Calculated properties

r2SCAN+D3(BJ)-ATM predicts that P replacing N (PN) in chalcopyrite ZnSnN₂ [I4̄2d] (1 in 16) has a substitution energy of 1.00 eV. HSE gives the (010) surface of Li2CaI4 [C2/m] (11.4 Å film) an electron affinity of 2.17 eV. HSE03 predicts that RuCo₂CuAl₄(100) [I4/mmm] (3.9 Å film) (remark: doubtful) has a density of states within about 0.2 eV of the Fermi level of 0.214 states/eV per atom. HSE predicts that Ni replacing Pd (NiPd) in Mg₅Pd [P31m] (1 in 12) has a substitution energy of 1.78 eV. HISS+SOC gives RbAg₃Te₂(110) [C2/m] (8.7 Å film) an electron affinity of 2.62 eV. r²SCAN predicts that Mg replacing In (MgIn) (6-fold site) in Sr₂In [P31m] (1 in 9) has a density of states within about 0.4 eV of the Fermi level of 0.887 states/eV per atom. HSE gives NbCoAl [Pnma] a calculated band gap of 0.00 eV. PET-MAD-S 1.6 (machine-learned potential) gives NaMg₂InSe₄ [I4̄2m] a bulk modulus of 39 GPa. GGA-PBEsol gives TaTi₃Co₁₂ [Immm] a mean distance from Ta to its 12 nearest neighbours of 2.545 Å. r²SCAN gives the (110) surface of CoPtNi3Al3 [P4mm] (4.0 Å film) a work function of 4.85 eV. GGA-PBEsol gives MnFe₄PtNi₄(110) [P4mm] (5.4 Å film) a magnetic moment of 1.83 μB/atom. HSE predicts that In replacing Ti (InTi) in Hf₂TiSiC₄ [P3m1] (1 in 4) has a calculated widest gap near the Fermi level of 1.123 eV, a calculated gap between filled and empty levels of 0.000 eV, a net spin moment of the cell of 1 μB and a largest spin moment on one atom of 0.163 μB. GGA-PBEsol predicts that K₃ZnH₅ [I4/mcm] has a hole mass (harmonic mean over directions) of 1.589 m_e. AM05 predicts that Al(110) [I4/mmm] (16.0 Å film) has a work function of 4.05 eV. Experiment gives Al (fcc, Fm-3m) a work function of 4.28 eV ((110) face). DFT-LDA gives AlNbCN(112̄0) [P3m1] (4.8 Å film) a work function of 3.78 eV. GGA-PBEsol predicts that a sheet of TaTe2 has a work function of 4.93 eV. DFT-LDA gives neutral interstitial Cd (Cdᵢ) in CdZn₂Se₃ [I4̄m2] (30-atom cell) (remark: doubtful) a calculated widest gap near the Fermi level of 0.511 eV. GGA-PBEsol gives the (10-10) surface of Ta4W5 [P-3m1] (11.7 Å film) a work function of 4.20 eV. GGA-PBEsol predicts that a neutral C-on-S antisite (next to 3 Sc and 3 Y) in YSc3C2S2 [P3m1] (32-atom cell, from the pure elements) has a formation energy of 6.17 eV. PET-OMat-S (machine-learned potential) gives neutral Al on the Ru site (AlRu) (next to 6 Al, 2 P and 6 Ru) in Ru₆Al₅P [Immm] (24-atom cell, from the pure elements) a formation energy of 0.22 eV. HSE predicts that Rb₂KOCl(110) [Cmcm] (3.9 Å film) has an ionization potential of 2.65 eV. SevenNet-l3i5+D3(BJ) (machine-learned potential) gives Al substituting for Ge (next to 2 S and 4 Se) in Sn2Ge2SSe7 [Pm] (1 in 4) a substitution energy of -1.52 eV. DFT-LDA predicts that ZnSiO₃ ilmenite(112̄0) (7.1 Å film) (remark: doubtful: it includes the strain energy of another functional's geometry) has a surface energy of 1.50 J/m2. GGA-PBEsol predicts that CrNiP [Pnma] (remark: not the ground state) has a lattice constant a of 5.607 Å, a lattice constant b of 3.498 Å, a lattice constant c of 6.687 Å, a density of 7.175 g/cm³, a mean distance to the nearest neighbour of 2.230 Å and a shortest distance between two atoms of 2.174 Å. As measured, CrNiP (Pnma) has a = 5.796, b = 3.534, c = 6.812 Å (298 K, powder X-ray diffraction, on the paper's own axes).